Computed values

Crystal; Symmetry; System; measured; Theory; Result
tetragonal calcium titanium trioxide; I4/mcm, #140; +2.4% (001) biaxial strain; "unstrained CaTiO3 (perovskite, Pnma): density 4020 kg/m³; unstrained CaTiO3 (tetragonal, I4/mcm): a = 5.498, c = 7.783 Å (high-temperature phase, between 1498 and 1634 K)"; r²SCAN; "unit-cell parameter a 5.501 Å; c-axis lattice parameter 7.684 Å; volumetric mass density 3.883 g/cm3; mean nearest-neighbour (NN) spacing 2.055 Å; minimum first-shell coordination distance d_min of Ti 1.921 Å; longest Ti–neighbour distance in the first coordination sphere 1.987 Å"
MgCoGa3O7; Cmme, #67; -; -; PBE+U; "unit-cell parameter a 9.348 Å; unit-cell parameter b 13.53 Å; c-axis lattice parameter 4.996 Å"
L10 iron platinum; -; -; "a = 2.719, c = 3.722 Å (CuAu type (L1_0), primitive tetragonal cell, c/a = 1.369); FePt (tetraferroplatinum, P4/mmm): density 15.07 g/cm³"; PBEsol; "unit-cell parameter a 2.684 Å; c-axis lattice parameter 3.721 Å; volumetric mass density 15.55 g/cm3; mean nearest-neighbour (NN) spacing 2.657 Å"
Fe3Ga2C; P4132; -; -; PBE; unit-cell parameter a 6.396 Å
PdPtCo2O4; C2/m, #12; -1% (010) biaxial strain; -; LDA; "unit-cell parameter a 11.69 Å; unit-cell parameter b 2.809 Å; c-axis lattice parameter 4.766 Å; volumetric mass density 10.35 g/cm3; mean nearest-neighbour (NN) spacing 1.878 Å; minimum first-shell coordination distance d_min of Co 1.850 Å"
CdIn2GeO6; P-6m2; -; -; PBE; "unit-cell parameter a 3.527 Å; c-axis lattice parameter 12.74 Å; volumetric mass density 6.181 g/cm3; mean nearest-neighbour (NN) spacing 2.016 Å; minimum first-shell coordination distance d_min of Cd 2.036 Å; longest Cd–neighbour distance in the first coordination sphere 2.036 Å"
TaWS4; -; free-standing 2D crystal; -; PBEsol; "unit-cell parameter a 3.231 Å; unit-cell parameter b 5.612 Å; mean nearest-neighbour (NN) spacing 2.414 Å; thickness excluding van der Waals radii 3.121 Å; minimum first-shell coordination distance d_min of S 2.408 Å; longest S–neighbour distance in the first coordination sphere 2.455 Å"
LiAg3O2; Ibam; +2.25% biaxial strain in the (001) plane; "LiAg3O2 (Ibam): a = 5.974, b = 9.945, c = 5.694 Å (diffraction, on the paper's own axes); unstrained LiAg3O2 (Ibam): density 7.04 g/cm³"; PBEsol; "unit-cell parameter a 6.054 Å; unit-cell parameter b 10.02 Å; c-axis lattice parameter 5.557 Å; volumetric mass density 7.143 g/cm3; mean nearest-neighbour (NN) spacing 2.075 Å; minimum first-shell coordination distance d_min of Ag 2.111 Å"
Co11Zn6B6; Pmmm; -; -; PBE; "unit-cell parameter a 2.692 Å; unit-cell parameter b 7.984 Å; c-axis lattice parameter 10.72 Å"
Cr2FeRuN; P4/mmm, #123; -1% (110) biaxial strain; -; PBEsol; "unit-cell parameter a 3.761 Å; c-axis lattice parameter 3.623 Å; volumetric mass density 8.908 g/cm3; mean nearest-neighbour (NN) spacing 1.999 Å; minimum first-shell coordination distance d_min of N 1.811 Å; longest N–neighbour distance in the first coordination sphere 1.881 Å"
Ta3W2C5; R-3m, #166; pressurized to 6 GPa; -; r²SCAN; "unit-cell parameter a 3.114 Å; c-axis lattice parameter 38.16 Å; volumetric mass density 15.09 g/cm3; mean nearest-neighbour (NN) spacing 2.191 Å; minimum first-shell coordination distance d_min of Ta 2.209 Å; longest Ta–neighbour distance in the first coordination sphere 2.219 Å"
ScHf5; P-62m, #189; pressurized to 1 GPa; -; PBE; "unit-cell parameter a 5.548 Å; c-axis lattice parameter 5.032 Å; volumetric mass density 11.60 g/cm3; mean nearest-neighbour (NN) spacing 3.118 Å; minimum first-shell coordination distance d_min of Hf 3.113 Å; longest Hf–neighbour distance in the first coordination sphere 3.259 Å"
Sn2S2SeTe; P3m1, #156; -2% (0001) biaxial strain; -; PBE+D3(BJ); "unit-cell parameter a 3.715 Å; c-axis lattice parameter 12.36 Å; volumetric mass density 5.712 g/cm3; mean nearest-neighbour (NN) spacing 2.686 Å; minimum first-shell coordination distance d_min of S 2.598 Å; longest S–neighbour distance in the first coordination sphere 2.606 Å"
Ni; Fm-3m; -; a = 3.5 Å (fcc), density 8.9 g/cm³ (fibre); PBE; "unit-cell parameter a 3.517 Å; volumetric mass density 8.960 g/cm3; mean nearest-neighbour (NN) spacing 2.487 Å; shortest Ni nearest-neighbor distance 2.487 Å"
InGa3Te2Se2; P3m1; -2.4% biaxial strain in the (0001) plane; -; PBE+D3(BJ); "unit-cell parameter a 3.896 Å; c-axis lattice parameter 16.71 Å; volumetric mass density 5.570 g/cm3; mean nearest-neighbour (NN) spacing 2.565 Å; minimum first-shell coordination distance d_min of In 2.605 Å; longest In–neighbour distance in the first coordination sphere 2.632 Å"
GaGe2SbTe5; P3m1, #156; -1.5% (0001) biaxial strain; -; rVV10; "unit-cell parameter a 4.212 Å; c-axis lattice parameter 17.34 Å; volumetric mass density 6.077 g/cm3; mean nearest-neighbour (NN) spacing 2.947 Å; minimum first-shell coordination distance d_min of Ge 2.936 Å; longest Ge–neighbour distance in the first coordination sphere 3.095 Å"